{"formula": "Sn2Si3", "sg": "Imm2", "case": "+0.75% shear strain between [100] and [001]", "xc": "PET-OMAD-S (machine-learned potential)", "E(ε) − E(0) [meV/atom]": 0.173, "shearing stress [GPa]": 0.283}
{"formula": "triclinic ordered Sn₀.₂₅Si₀.₂₅Ge₀.₅O₂", "sg": "P-1", "case": "-0.5% biaxial strain in the (001) plane", "xc": "DFT-r2SCAN", "computed bandgap energy [eV]": 2.71}
{"formula": "monoclinic ZrSnS₄ (zirconium tin sulfide)", "sg": "P2/m", "case": "at 2 GPa", "xc": "PET-MAD-S 1.6+D3(BJ) (machine-learned potential)", "cell volume per atom [A^3/atom]": 21.7}
{"formula": "tetragonal Cs₂Cu₂TiSe₄ (cesium copper titanium selenide)", "sg": "P4₂/mcm", "case": "at 1 GPa", "xc": "DFT-PBE", "electron effective mass [m_0]": 0.79}
{"formula": "ordered In₀.₅Ga₀.₅Se", "case": "two-dimensional crystal", "xc": "r2SCAN+D3(BJ)", "remark": "doubtful", "electron affinity χ [eV]": 3.95}
{"formula": "tetragonal lead titanium oxide (PbTiO₃)", "sg": "P4mm", "case": "+3.6% biaxial strain in the (001) plane, other dimensions held", "xc": "DFT (LDA)", "remark": "doubtful", "lowest q = 0 optical phonon frequency ν_opt (minus sign if imaginary) [cm^-1]": -75.25}
{"formula": "gallium(III) nitride (GaN)", "case": "+2% uniaxial strain along [1-100], other dimensions held", "xc": "DFT-PBEsol", "computed bandgap energy [eV]": 1.74, "experiment": "unstrained GaN (P63mc): band gap 3.45 eV (298 K, direct)"}
{"formula": "MnFePtNi5", "sg": "Immm", "xc": "MACE-MPA-0 (machine-learned potential)", "polycrystalline shear wave velocity [km/s]": 3.073, "Debye temperature from elastic constants [K]": 446.0}
{"formula": "cubic BaTiO3", "sg": "Pm-3m", "case": "-0.5% uniaxial strain along [110]", "xc": "PET-MAD-S 1.6 (machine-learned potential)", "cell volume per atom [A^3/atom]": 12.7, "experiment": "unstrained BaTiO3 (Pm-3m): volume 13.61 Å³/atom (diffraction)"}
{"formula": "rhombohedral AlB₄N₅", "sg": "R3m", "xc": "DFT-PBEsol", "cell volume per atom [A^3/atom]": 6.7}
{"formula": "monoclinic ordered Ga₀.₇₅Al₀.₂₅P₀.₂₅As₀.₇₅", "sg": "Cm", "xc": "PET-OMAD-S (machine-learned potential)", "formation energy [eV/atom]": -0.36}
{"formula": "hexagonal Li₂ZnMnO₄ (lithium zinc manganese oxide)", "sg": "P-6m2", "xc": "PET-OMat-S (machine-learned potential)", "remark": "without LO-TO splitting", "highest optical phonon frequency at Γ [cm^-1]": 574}
{"formula": "trigonal TaCrCN", "sg": "P3m1", "xc": "DFT-r2SCAN", "cell volume per atom [A^3/atom]": 9.8}
{"formula": "monoclinic TaPtSe₄ (tantalum platinum selenide)", "sg": "P2/m", "xc": "rVV10", "cell volume per atom [A^3/atom]": 23.5}
{"formula": "hexagonal BaAgAs (barium silver arsenide)", "sg": "P6₃/mmc", "case": "+1.5% uniaxial strain along [0001]", "xc": "PBE+D4", "cell volume per atom [A^3/atom]": 28.1, "experiment": "unstrained BaAgAs (P63/mmc): volume 27.32 Å³/atom (diffraction)"}
{"formula": "monoclinic TiSi₂O₆", "sg": "C2", "case": "+1% biaxial strain in the (100) plane", "xc": "DFT-PBEsol", "cell volume per atom [A^3/atom]": 15.0}
{"formula": "cubic perovskite LaCuO₃", "case": "started as Pm-3m", "xc": "SevenNet-l3i5 (machine-learned potential)", "formation energy [eV/atom]": -1.98}
{"formula": "LiAgCl2", "sg": "Pmn21", "xc": "DFT-r2SCAN", "orientationally averaged effective hole mass (harmonic average) [m_0]": 2.130, "G_VRH [GPa]": 4.63, "aggregate Young's modulus Y (VRH) [GPa]": 13.13, "isotropic Poisson ratio (VRH)": 0.417, "polycrystalline longitudinal elastic wave velocity v_l [km/s]": 3.126}
{"formula": "tetragonal Cs₂AuBiBr₆ (cesium gold bismuth bromide)", "sg": "P4/mmm", "case": "at 2 GPa", "xc": "DFT-PBEsol", "change in cell volume [%]": -6.386}
{"formula": "hexagonal HfNbN₂ (hafnium niobium nitride)", "sg": "P-6m2", "xc": "SevenNet-0 (machine-learned potential)", "G_VRH [GPa]": 95.70, "aggregate Young's modulus Y (VRH) [GPa]": 258.8, "elastic tensor component C11 [GPa]": 368.5, "elastic tensor component C12 [GPa]": 231.2, "elastic tensor component C13 [GPa]": 231.4, "elastic tensor component C33 [GPa]": 541.1}
{"formula": "tetragonal NaLi₂CuO₂ (sodium lithium copper oxide)", "sg": "I4mm", "case": "-1.5% biaxial strain in the (001) plane", "xc": "SevenNet-l3i5 (machine-learned potential)", "cell volume per atom [A^3/atom]": 11.9}
{"formula": "hexagonal copper indium sulfide (CuInS₂)", "sg": "P6₃/mmc", "xc": "SevenNet-0 (machine-learned potential)", "lowest q = 0 optical phonon frequency ν_opt (minus sign if imaginary) [cm^-1]": 15.42}
{"formula": "tetragonal ordered HgSe₀.₅Te₀.₅", "sg": "P-4m2", "case": "-1.5% uniaxial strain along [001]", "xc": "revTPSS", "E(ε) − E(0) [meV/atom]": 0.411, "σ (uniaxial, tension positive) [GPa]": -0.256}
{"formula": "LaRu2Cd2B", "sg": "P4/mmm", "xc": "DFT (LDA)", "cell volume per atom [A^3/atom]": 17.6}
{"formula": "MgTiO3", "sg": "Pm-3m", "xc": "DFT-PBEsol", "cell volume per atom [A^3/atom]": 11.0, "experiment": "MgTiO3 (R-3): volume 10.26 Å³/atom (diffraction)"}
{"formula": "tetragonal calcium tungsten oxide", "xc": "DFT-PBEsol", "computed bandgap energy [eV]": 4.04}
{"formula": "trigonal ordered Hf₀.₅Ti₁.₅NbN₃", "sg": "P3m1", "xc": "DFT-r2SCAN", "density of states N(E) averaged over approximately E_F ± 0.4 eV [states/eV per atom]": 0.414}
{"formula": "CsCl-type MgAg", "case": "-1.5% biaxial strain in the (001) plane", "xc": "DFT-PBE", "density [g/cm^3]": 5.999, "nearest-neighbor distance averaged over all atoms [Å]": 2.876, "min. Mg–1NN distance [Å]": 2.876, "largest Mg–ligand distance in the first coordination shell [Å]": 2.876, "perpendicular strain ε_⊥ along the (001) normal [%]": 1.801, "experiment": "unstrained MgAg (beta', Pm-3m): density 6.089 g/cm³ (single crystal, 150 K)"}
{"formula": "rhombohedral ordered Hg₀.₄Mg₀.₆S₀.₈Se₀.₂", "sg": "R3m", "case": "-2% biaxial strain in the (0001) plane", "xc": "PW91", "cell volume per atom [A^3/atom]": 24.9}
{"formula": "orthorhombic lithium metasilicate (Li₂SiO₃)", "sg": "Cmc2₁", "xc": "DFT-PBEsol", "formation energy [eV/atom]": -2.62, "experiment": "formation enthalpy -1649.5 kJ/mol (orthorhombic, 298.15 K)"}
{"formula": "GaAlP2", "sg": "P-4m2", "case": "+1.2% biaxial strain in the (110) plane", "xc": "DFT-PBEsol", "static relative permittivity": 11.8}
{"formula": "tetragonal zinc(II) oxide (ZnO)", "sg": "P4/nmm", "xc": "PBE+D3(BJ)", "formation energy [eV/atom]": -1.00, "experiment": "ZnO (P63mc): formation enthalpy -349.6 kJ/mol"}